1. beta-Zr [Im-3m]: DFT-PBEsol volume 21.8 Å^3/atom [measured: volume = 23.72 Å³/atom (diffraction)]
2. AuAlNI [R3m]: rev-vdW-DF2 volume 20.5 Å^3/atom
3. TiTaNbN3 [C2/m]: DFT (LDA) volume 10.0 Å^3/atom
4. SnGe2Se2Te [P3m1]: rev-vdW-DF2 volume 26.0 Å^3/atom
5. GaSe, 2D sheet: LAK VBM depth below vacuum 6.04 eV
6. MgCo7O8 [P3m1], +0.75% uniaxial strain along [0001]: MACE-MPA-0 (machine-learned potential) (remark: not the ground state) strain-induced change in total energy 0.297 meV per atom, σ (uniaxial, tension positive) 1.021 GPa
7. SbFeO2F2 [C2/c], +2% (100) biaxial strain: DFT (LDA) (remark: doubtful: the k-points may have missed a band edge, or a crossing of bands) harmonic mean of the directional hole effective masses 1.327 mₑ
8. MgCd3Sn2O6 [P3m1]: WC mean density of states in a window of roughly ±0.4 eV centred on EF 0.122 states/eV per atom
9. YW6P4Cl4 [P-1], under uniaxial strain of -2.4% in the [010] direction, other dimensions fixed: PET-MAD-S 1.6 (machine-learned potential) strain-induced change in total energy 6.541 meV per atom, σ (uniaxial, tension positive) -4.772 GPa
10. Ti3Nb3Al2C4 [P3m1]: DFT (r2SCAN) D_calc 5.546 g/cc, average nearest-neighbor distance 2.261 angstrom, a-axis lattice constant 3.110 angstrom, c-axis lattice parameter 18.75 angstrom, average distance from the Nb site to its first coordination shell 2.199 angstrom
11. CoFe [Amm2]: DFT-PBEsol net spin moment 2.19 μB per atom [measured: CoFe (Pm-3m): saturation moment per atom = 2.42 μB (ordered alloy)]
12. Na3ScF6 [P21/c], +2% (001) biaxial strain: PET-OMat-S (machine-learned potential) volume 14.0 Å^3/atom [measured: unstrained Na3ScF6 (P21/c): volume = 13.20 Å³/atom (diffraction)]
13. ZnO, 8 GPa: PET-OMAD-S (machine-learned potential) volume 11.2 Å^3/atom [measured: ZnO (P63mc) at ambient pressure: volume = 11.90 Å³/atom (293 K, diffraction)]
14. Co5Pd3Si2Ge2 [Pmm2], 3 GPa: DFT-PBE volume 12.4 Å^3/atom
15. BaSr2Cl6 [P-6], -4.5% biaxial strain in the (0001) plane, other dimensions held: PET-OMat-S (machine-learned potential) strain-induced change in total energy 34.36 meV per atom, average in-plane normal stress (+ tensile, − compressive) -4.963 GPa
16. cubic CaNbO3: DFT-PBEsol (remark: without LO-TO splitting) highest phonon wavenumber at q = 0 (without LO–TO splitting) 662 1/cm